With HSE06, we obtain for BN (R-3m) a calculated minimum direct band gap of 5.36 eV. Experimentally, BN (hexagonal (layered), P63/mmc) has a smallest direct gap of 6.42 eV (film, 300 K, photocurrent excitation spectroscopy).
Calculations on rhombohedral CdIn4Br6 (R32) with r²SCAN+rVV10 yield a mean atomic volume of 35.3 Å3/atom.
Calculations on triclinic LuI2Br (P-1) with r²SCAN+rVV10, averaged at 300 K yield an average hole effective mass of 1.86 m0.
With HSE06, we obtain for monoclinic AgMoO2(AsO4) (P21/c) a calculated band gap of 3.06 eV.
With r²SCAN, we obtain for tetragonal BaPt2Cd2 (I4/mmm) a ρ(300 K) of 17.7 uOhm cm.
With HSE06, we obtain for α-B2O3 (P3121) a static dielectric constant of 4.5. Measurements on B2O3 (amorphous) find a static permittivity of 3.2 (trace sodium oxide impurity).
Calculations on orthorhombic RbInSBr2 (Cmce) with r²SCAN+rVV10 yield a magnetic moment per atom of 0.00 μB/atom.
Calculations on LiSr(CO3)F (P-6) with r²SCAN+rVV10 yield a magnetic moment per atom of 0.00 μB/atom.
Calculations on tetragonal LuZn12 (I4/mmm) with PBEsol, quasi-harmonic to first order yield an αL (directional mean, 300 K, PBEsol) of 20.3 ×10⁻⁶ K⁻¹, a thermodynamic Gruneisen parameter γth from PBEsol at room temperature of 2.13 and a PBEsol thermal pressure coefficient at room temperature of 5.79 MPa/K.
Calculations on orthorhombic Na3GaP2 (Ibam) with HSE06 yield a calculated band gap of 1.84 eV.
Calculations on HfBeAs (P63/mmc) with r²SCAN yield a magnetic moment per atom of 0.00 μB/atom.
Calculations on Na2Ti3O7 (P21/m) with r²SCAN yield a mean atomic volume of 12.1 Å3/atom. Experiment gives it a volume of 12.16 Å³/atom (diffraction).